Computed values

- Bi$_4$SSe$_3$Te$_2$ (space group C2/m), 2D slab, 1L: PBE+D4 ionization energy 5.36 eV
- vacancy-ordered double perovskite rubidium hexachloropalladate: LDA+SOC (remark: doubtful) hole effective mass (harmonic mean over directions) 1.422 m0
- Al$_8$CoCuRu$_2$ (space group P4/mmm): PBEsol mean density of states in a window of roughly ±0.4 eV centred on E$_F$ 0.409 states/eV per atom
- Al$_4$AsP$_3$ (space group Pm), neutral Al$_{P}$ (site 1 of 3), relative to the pure elements, supercell of 32 atoms: revTPSS (remark: doubtful: it includes the strain energy of another functional's geometry) defect formation energy 4.58 eV
- copper chromium disulfide (space group R3m): LAK maximum local spin moment 3.082 Bohr magnetons; vs lab value: ordered moment = 2.37 μB (for Cr, by neutron diffraction)
- ZrSnS4 (space group P2/m): SevenNet-0+D3(BJ) (machine-learned potential) B$_0$ 34 GPa
- Mg$_5$S$_6$Zn (space group Cmmm), neutral V$_{Mg}$ (site 3 of 3), relative to the pure elements, supercell of 24 atoms: PBEsol defect formation energy 5.10 eV
- Al$_3$GaO$_6$ (space group R3), neutral V$_{Al}$ (site 3 of 3), relative to the pure elements, supercell of 40 atoms: PBE+D3(BJ) (remark: doubtful: it includes the strain energy of another functional's geometry) defect formation energy 12.39 eV